First-principles data

FeCo3 (P-3m1) / PBEsol+DMFT / calculated electronic band gap 0.00 eV
V4Rh4Co (I4/mmm) / HISS / average DOS within approximately ±0.2 eV of the Fermi level 0.611 states/eV per atom
MgZn5S3Se3 (Pm), P substituting for S (site 1 of 3), 1 in 6 / HSE / calculated width of the largest electronic gap close to EF 2.231 eV / calculated E_gap (HOMO-LUMO) 0.000 eV
D022 tantalum trialuminide, Pd replacing Al (site 2 of 2), 1 in 27 / HSE (remark: doubtful) / energy of substitution -0.47 eV
Sn5S8Se2 (P-3m1), neutral S-on-Se antisite defect, 45-atom cell, from the pure elements / SCAN+rVV10 (remark: doubtful: it includes the strain energy of another functional's geometry) / E_form -0.32 eV
c-zirconium(IV) nitride, In replacing Zr, 1 in 12 / DFT-LDA (remark: doubtful: it includes the strain energy of another functional's geometry) / energy of substitution 6.17 eV
SrSn2Se3(010) surface (Pmc21), 11.0 Å film / HISS / calculated electronic band gap 1.82 eV
RbKAu2S2 (Amm2) / GGA-PBEsol / VRH shear modulus G 7.18 GPa / Young's modulus (Voigt–Reuss–Hill average) 18.64 GPa / ν (Hill average) 0.298
K2HOBr(010) surface (P21/m), 4.2 Å film / HSE / conduction band minimum below the vacuum level 1.40 eV
Ca2RhIr3Sn4 (C222), Pb replacing Sn (site 2 of 3), 1 in 12 / HSE / average DOS within approximately ±0.4 eV of the Fermi level 0.391 states/eV per atom
TiRu2Al(110) surface (P4/mmm), 6.4 Å film / GGA-PBEsol / calculated electronic band gap 0.00 eV
Ta2VMoC2 (P3m1), neutral vanadium-on-Mo antisite defect, 24-atom cell / HSE / average DOS within approximately ±0.4 eV of the Fermi level 0.329 states/eV per atom
KIBr2(10-10) surface (R-3m), 9.1 Å film / GGA-PBEsol / ionization energy 6.00 eV
TiRh (Cmcm) / MACE-MPA-0 (machine-learned potential) / mean atomic volume 15.1 Å³ per atom; vs observed: TiRh (P4/mmm): volume = 14.60 Å³/atom (diffraction)
FeIr2 (P-3m1) / MGGAC / average DOS within approximately ±0.2 eV of the Fermi level 0.875 states/eV per atom / Fermi velocity averaged over the Fermi surface 4.628 10⁵ m/s / DOS spin polarization near EF -16.12 % / largest local spin magnetic moment μ_spin 3.109 μB
Ca2MoO5 (C2), Cd replacing Ca, 1 in 8 / r2SCAN+D3(BJ) / calculated width of the largest electronic gap close to EF 3.159 eV / calculated E_gap (HOMO-LUMO) 3.159 eV